First-principles data

PBE+D3(BJ) gives WSeTe [P63mc] ((0001) plane strained biaxially by +0.75%) a calculated min. direct gap of 1.294 eV.

Measurements on Cu2P2O7 (C2/c) find a density of 4.15 g/cm³. DFT (PBE) gives thortveitite-type Cu2P2O7 a mass density of 3.877 g/cm^3, an average distance from each atom to its closest neighbor of 1.611 Å, a lattice parameter a of 7.188 Å, a lattice parameter b of 8.247 Å, a c of 4.677 Å and a lattice parameter β (conventional cell) of 111.6 deg.

DFT-LDA predicts that Co10NiIr [P3m1] has a near-Fermi-level density of states (DOS, window half-width ≈ 0.4 eV) of 1.116 states/eV per atom, a near-EF spin polarization of -39.84 % and a max. atomic spin moment ms of 1.689 μ_B.

DFT (PBE) gives Nd2O2Se [P-3m1] a max. atomic spin moment ms of 3.007 μ_B.

DFT (PBEsol) gives LiAc4HgGe2 [R-3m] (+2% uniaxial strain along [0001]) a near-Fermi-level density of states (DOS, window half-width ≈ 0.2 eV) of 0.912 states/eV per atom, a strain energy per atom of 1.826 meV per atom and a uniaxial stress (tension positive) of 1.009 GPa.

rev-vdW-DF2 gives Nb3Pt3SnGeSi2 [Pm] a near-Fermi-level density of states (DOS, window half-width ≈ 0.2 eV) of 0.447 states/eV per atom.

GLLB-SC gives HfTi3O8 [Immm] a calculated min. direct gap of 4.182 eV.

r2SCAN meta-GGA predicts that LuYAu2Bi4 [P4mm] has a near-Fermi-level density of states (DOS, window half-width ≈ 0.2 eV) of 0.370 states/eV per atom.

In experiments on unstrained SiO2 (P6222), the volume is 13.23 Å³/atom (diffraction). PBE+D3(BJ) gives β-quartz SiO2 ((11-20) plane strained biaxially by +1.5%) an average volume per atom of 14.0 Å3/atom.

PW91 predicts that BiAs [R3m] (remark: without LO-TO splitting) has a maximum zone-center phonon frequency (no LO-TO splitting) of 153 cm^-1.

PET-OMat-S (machine-learned potential) predicts that SrBaTi2O6 [P4/mmm] ((001) plane strained biaxially by -1%) has an average volume per atom of 12.5 Å3/atom.

PET-OMAD-S+D3(BJ) (machine-learned potential) gives In4SeS3 [P1] a shear modulus (VRH average) of 21.58 GPa, a Young's modulus E in the Hill approximation of 56.88 GPa, a ν (Hill average) of 0.318, a polycrystalline P-wave velocity of 3.674 km s⁻¹, an aggregate shear-wave velocity VS of 1.899 km s⁻¹ and a ΘD (elastic) of 225.9 K.

PBE+U gives rutile CoF2 ((001) plane strained biaxially by -3%) a calculated min. direct gap of 3.459 eV.

Stillinger-Weber (force field) gives 4H-ZnS [P63mc] (biaxially strained by +1.6% in the (0001) plane, cell otherwise fixed) a strain energy per atom of 4.894 meV per atom and an average in-plane stress (σxx + σyy)/2 (tensile > 0) of 2.393 GPa.

optB88-vdW predicts that TaNbN2 [P-6m2] (uniaxial [0001] strain of +1%) has a near-Fermi-level density of states (DOS, window half-width ≈ 0.2 eV) of 0.059 states/eV per atom, a strain energy per atom of 2.382 meV per atom and a uniaxial stress (tension positive) of 7.220 GPa.

SCAN gives Pb8S6SeTe [R-3m] (uniaxial [0001] strain of -1.5%) a hole effective mass (harmonic mean over directions) of 0.133 m₀, a strain energy per atom of 0.996 meV per atom and a uniaxial stress (tension positive) of -0.759 GPa.

DFT (PBEsol) gives Ru5Ir [R32] (uniaxial [11-20] strain of -3%) a calculated bandgap of 0.00 eV.

rev-vdW-DF2 predicts that InAgO [Pma2] (uniaxial [010] strain of +1.6%) has a near-Fermi-level density of states (DOS, window half-width ≈ 0.4 eV) of 0.153 states/eV per atom, a strain energy per atom of 0.317 meV per atom and a uniaxial stress (tension positive) of 0.365 GPa.

MACE-MPA-0 (machine-learned potential) gives AsFeNi2O6 [R3] an elastic modulus C44 of 84.29 GPa.

DFT (PBE) gives Co2Cu3Al3 [P-6m2] an average volume per atom of 13.2 Å3/atom.

PET-OMat-S (machine-learned potential) gives HfTa2Mo3C6 [Pm] (strained +1.8% in shear between [001] and [010]) a strain energy per atom of 1.526 meV per atom and a τ of 2.413 GPa.

PBEsol+D3 predicts that SnSiC2 [P3m1] (P3m1-ordered, unlike-pair fraction 38%) has an average electron effective mass of 0.38 m₀.

PET-OMAD-S (machine-learned potential) predicts that WS3 [P6/mmm] has an elastic modulus C44 of 16.71 GPa, a ν (Hill average) of 0.286, a polycrystalline P-wave velocity of 5.434 km s⁻¹, an aggregate shear-wave velocity VS of 2.977 km s⁻¹ and a ΘD (elastic) of 329.4 K.

DFT (PBE) predicts that Y2GeSiO7 [Cm] ((010) plane strained biaxially by -1.5%) (remark: doubtful) has a hole effective mass (harmonic mean over directions) of 3.284 m₀.

SevenNet-l3i5 (machine-learned potential) predicts that Pd5CuSn6 [P-3m1] has a B0 of 90 GPa.

DFT (PBEsol) gives PtCu3 [Pm-3m] (remark: doubtful) a mean magnitude of the group velocity on the Fermi surface of 5.065 10⁵ m/s.

Measurements on HfO2 (monoclinic, P21/c) find a band gap of 5.8 eV. r²SCAN0 predicts that rutile HfO2 [P42/mnm] has a calculated bandgap of 6.77 eV.

PBE+D3(BJ) gives cubic HgF2 (under 2.5 GPa pressure) an average electron effective mass of 0.28 m₀.

r2SCAN meta-GGA gives Mg2STe [Cm] an average nearest-neighbor distance at the 4-coordinate Mg site of 2.628 Å.

rVV10 predicts that Ba2Bi2Te5 [P-3m1] has a ΔEf of -0.63 eV/atom.

HSE06@PBE gives InAl2GaSe6 [Cm] a calculated bandgap of 1.08 eV.

PET-OMAD-S (machine-learned potential) gives Hf2ZrO6 [Immm] an average volume per atom of 10.7 Å3/atom.